DFT results

tetragonal Al₄PAs₃ in P4̄m2, +1% biaxial strain in the (001) plane by DFT-PBEsol (remark: without LO-TO splitting) → highest Γ-point phonon frequency 418 cm^-1
smithsonite (ZnCO₃) in R3̄c, at 6 GPa by DFT-PBEsol (remark: without LO-TO splitting) → highest Γ-point phonon frequency 1429 cm^-1; vs experiment: ZnCO3 (R-3c) at ambient pressure: highest zone-centre phonon = 1408 cm⁻¹ (powder, Raman)
InGaSTe in P-3m1, -1% biaxial strain in the (0001) plane by BEEF-vdW (remark: without LO-TO splitting) → highest Γ-point phonon frequency 263 cm^-1
trigonal CaScCu₂Al₂ in P3̄m1 by hybrid DFT (HSE06) (remark: without LO-TO splitting) → highest Γ-point phonon frequency 318 cm^-1
orthorhombic SrZrO₃ in Pnma, -1% biaxial strain in the (001) plane by DFT (r2SCAN) (remark: without LO-TO splitting) → highest Γ-point phonon frequency 800 cm^-1
Cd2HgBe2S5 in R3m by SevenNet-0+D3(BJ) (machine-learned potential) (remark: without LO-TO splitting) → highest Γ-point phonon frequency 565 cm^-1
tetragonal AgGa₃As₂S₂ in P4̄m2 by PET-MAD-S 1.6 (machine-learned potential) (remark: without LO-TO splitting) → highest Γ-point phonon frequency 331 cm^-1
tetragonal GaB₂As₃ in I4̄m2 by DFT-PBEsol (remark: without LO-TO splitting) → highest Γ-point phonon frequency 648 cm^-1
trigonal Sn₃Ge₈Si in P3m1 by DFT-PBEsol (remark: without LO-TO splitting) → highest Γ-point phonon frequency 359 cm^-1
Cu2Au2Ag in C2/c, +1.5% biaxial strain in the (001) plane, other dimensions held by EAM (force field) (remark: without LO-TO splitting) → highest Γ-point phonon frequency 188 cm^-1
NaBeBi in P63/mmc by PET-OMat-S+D3(BJ) (machine-learned potential) (remark: without LO-TO splitting) → highest Γ-point phonon frequency 493 cm^-1
tetragonal Ca₃PN₃ in P4/mmm by PET-MAD-S 1.6 (machine-learned potential) (remark: without LO-TO splitting) → highest Γ-point phonon frequency 969 cm^-1
cubic TiAgCo₄ in F4̄3m by DFT (r2SCAN) (remark: doubtful; without LO-TO splitting) → highest Γ-point phonon frequency 365 cm^-1
orthorhombic Ta₃WCo₂ in Fmm2, +1.5% biaxial strain in the (001) plane by DFT-PBEsol (remark: without LO-TO splitting) → highest Γ-point phonon frequency 337 cm^-1
orthorhombic Cd₂Zn₂STe₃ in Pmm2 by DFT-PBEsol (remark: without LO-TO splitting) → highest Γ-point phonon frequency 248 cm^-1
HfPt2SSe5 in P3m1 by rVV10 (remark: without LO-TO splitting) → highest Γ-point phonon frequency 294 cm^-1